AuAsO₄ (space group C2/c) by r2SCANh → calculated min. direct gap 3.44 eV, crystal density 6.09 g cm⁻³, energy relative to the most stable decomposition products -52 meV/atom
TlCuTiF₇ (space group P2₁) by r2SCAN+U → calculated min. direct gap 1.61 eV
ordered KTa₀.₇₅Nb₀.₂₅O₃ (space group R3̄m) by HSE06 → calculated min. direct gap 3.36 eV, crystal density 6.46 g cm⁻³, energy relative to the most stable decomposition products 4 meV/atom
MgZrN2 (space group R-3m) by r2SCAN → calculated min. direct gap 2.48 eV
KZn4P3 (space group R-3m) by r2SCAN → calculated min. direct gap 0.97 eV
CaAlSiF (space group P4/nmm) by HSE06 → calculated min. direct gap 0.14 eV
MgSiN₂ (space group R3̄m) by r2SCANh → calculated min. direct gap 6.92 eV, crystal density 4.01 g cm⁻³, energy relative to the most stable decomposition products 288 meV/atom; vs expt.: MgSiN2 (Pna21): smallest direct gap = 6.35 eV (film, optical transmittance), density = 3.12 g/cm³ (X-ray density, X-ray powder diffraction)
CsKVF₇ (space group Cmme) by r2SCAN+U → calculated min. direct gap 1.99 eV
MgPdBr6 (space group C2) by HSE06 → calculated min. direct gap 2.00 eV
ordered ZrI₁.₅Br₁.₅ (space group P6̄2m) by r2SCAN → calculated min. direct gap 0.59 eV
InWO₃F₃ (space group R3) by HSE06 → calculated min. direct gap 5.81 eV
NaPaO3 (space group Im-3) by r2SCAN → calculated min. direct gap 3.63 eV
LiSrNbO₄ (space group I4̄) by r2SCAN → calculated min. direct gap 5.29 eV
CsKSnI₆ (space group Cm) by HSE06 → calculated min. direct gap 1.15 eV
RuPS (space group P2₁/c) by HSE06 → calculated min. direct gap 1.83 eV
HgSc₂Se₄ (space group P3̄m1) by HSE06 → calculated min. direct gap 1.39 eV